Calculated properties

When Cu2InGaTe4 in I-42m is calculated with GW (G0W0 from HSE06), the calculated least direct gap is 1.09 eV, the calculated band gap with spin-orbit coupling is 0.93 eV and the calculated least direct gap with spin-orbit coupling is 0.93 eV. When Cu2InGaTe4 (alloy, I-42d) is measured, the band gap is 1.27 eV (film, optical absorption).
We ran r2SCAN+rVV10 with HSE06 band edges on a CaPdF6(01-12) [R-3]/GeO2(10-10) [P3121] heterostructure and found that its valence offset (film less substrate) is -0.70 eV and its conduction offset (film less substrate) is -1.70 eV.